Computed values

When FeCo₂NiSi₈ in P4/mmm (at 4 GPa) is calculated with LDA, the mean atomic volume is 12.2 A^3/atom.
We ran SevenNet-0+D3(BJ) (machine-learned potential) on InGaSe₂ in R3m (at 2 GPa) and found that its mean atomic volume is 25.6 A^3/atom.
We ran GGA-PBEsol on InGaMgO4 in R3m and found that its mean atomic volume is 11.6 A^3/atom.
When α-quartz silicon dioxide (-3.6% uniaxial strain along [0001]) is calculated with PBE+D3, the mean atomic volume is 12.3 A^3/atom. Experimentally, unstrained SiO2 (P3221) has a volume of 12.54 Å³/atom (diffraction).
When Mg₆SeSTe₄ in P3 is calculated with SevenNet-l3i5 (machine-learned potential), the mean atomic volume is 31.1 A^3/atom.
We ran PET-OMat-S (machine-learned potential) on Cd₂CuTi in P4/mmm (at 16 GPa) and found that its mean atomic volume is 15.8 A^3/atom.
When LaAgO₂ in R3̄m is calculated with SevenNet-l3i5 (machine-learned potential), the mean atomic volume is 19.8 A^3/atom.
We ran GGA-PBEsol on Au₂Ni₂In in P3m1 and found that its mean atomic volume is 15.4 A^3/atom.
We ran GGA-PBEsol on HfTa₃CN₃ in Amm2 and found that its mean atomic volume is 10.9 A^3/atom.
When Ag₇Cd in Cmmm is calculated with LDA, the mean atomic volume is 16.5 A^3/atom.
When TiNb₅N₆ in P6̄m2 is calculated with PET-MAD-S 1.6 (machine-learned potential), the mean atomic volume is 10.5 A^3/atom.
When SrPd2Ge2 in I4/mmm (at 8 GPa) is calculated with GGA-PBEsol, the mean atomic volume is 18.2 A^3/atom.
When rhombohedral germanium monotelluride is calculated with GGA-PBE, the mean atomic volume is 28.1 A^3/atom. In experiments on GeTe (Fm-3m), the volume is 27.16 Å³/atom (diffraction).
When BaCaTi2O6 in P4mm is calculated with MACE-MPA-0 (machine-learned potential), the mean atomic volume is 12.8 A^3/atom.
When ReMo₃S₈ in P6̄m2 is calculated with PBE+D3(BJ), the mean atomic volume is 17.1 A^3/atom.
We ran PET-OMat-S (machine-learned potential) on MgZnO₂ in P4/mmm (+1.5% uniaxial strain along [110]) and found that its mean atomic volume is 10.0 A^3/atom.
When Cd₃HgTe₄ in P3m1 is calculated with PET-OMAD-S (machine-learned potential), the mean atomic volume is 34.4 A^3/atom.
We ran PET-MAD-S 1.6 (machine-learned potential) on LaAlO3 in I4/mcm (+2% uniaxial strain along [001]) and found that its mean atomic volume is 10.9 A^3/atom. Experiment gives unstrained LaAlO3 (Pm-3m) a volume of 11.08 Å³/atom (diffraction).
When Bi₂Os₂O₇ in Fd3̄m (+0.75% biaxial strain in the (001) plane) is calculated with r²SCAN, the mean atomic volume is 12.8 A^3/atom.
We ran SevenNet-0 (machine-learned potential) on Na3NbO8 in I-42m and found that its mean atomic volume is 13.5 A^3/atom.
When manganese(II) sulfide in P4/nmm (at 2 GPa) is calculated with MACE-MPA-0 (machine-learned potential), the mean atomic volume is 17.3 A^3/atom. When MnS (F-43m) at ambient pressure is measured, the volume is 21.95 Å³/atom (diffraction).
When GaIn₂As₃ in Cmcm (at 6 GPa) is calculated with MACE-MPA-0 (machine-learned potential), the mean atomic volume is 20.5 A^3/atom.
When spinel cadmium chromium selenide in Fd3̄m is calculated with SCAN, the mean atomic volume is 22.3 A^3/atom. Experimentally, it has a volume of 22.07 Å³/atom (diffraction).
When siderite (ferrous carbonate) in R3̄c (no spin) is calculated with GGA-PBEsol, the mean atomic volume is 8.0 A^3/atom. In the lab, FeCO3 (R-3c) shows a volume of 9.77 Å³/atom (diffraction).
We ran GGA-PBEsol on CaHg2Sb2 in I4/mmm (remark: doubtful) and found that its mean atomic volume is 27.9 A^3/atom.
We ran TPSS on Ge₅Se₂Te₃ in R3̄m and found that its mean atomic volume is 25.1 A^3/atom.
When marcasite-type RuAs2 in Pnnm (+1.6% biaxial strain in the (001) plane) is calculated with GGA-PBEsol, the mean atomic volume is 17.0 A^3/atom. When unstrained RuAs2 (Pnnm) is measured, the volume is 16.61 Å³/atom (diffraction).
We ran CHGNet 0.3.0 (machine-learned potential) on rutile nickel(II) fluoride in P4₂/mnm (+1% biaxial strain in the (001) plane) and found that its mean atomic volume is 11.7 A^3/atom. As measured, unstrained NiF2 (P42/mnm) has a volume of 11.11 Å³/atom (diffraction).
We ran PET-OMat-S (machine-learned potential) on Si₃C₂Ge in P3m1 (at 2 GPa) and found that its mean atomic volume is 13.0 A^3/atom.
When cadmium(II) oxide in P4₂/mnm is calculated with GGA-PBEsol, the mean atomic volume is 17.0 A^3/atom. Experiment gives CdO (Fm-3m) a volume of 12.95 Å³/atom (diffraction).
When TiPt₃Si₃Ge in Pm (+2% uniaxial strain along [010]) is calculated with GGA-PBEsol, the mean atomic volume is 15.5 A^3/atom.
We ran MACE-MPA-0 (machine-learned potential) on Pt₂CoNiSi₄ in Pm and found that its mean atomic volume is 13.6 A^3/atom.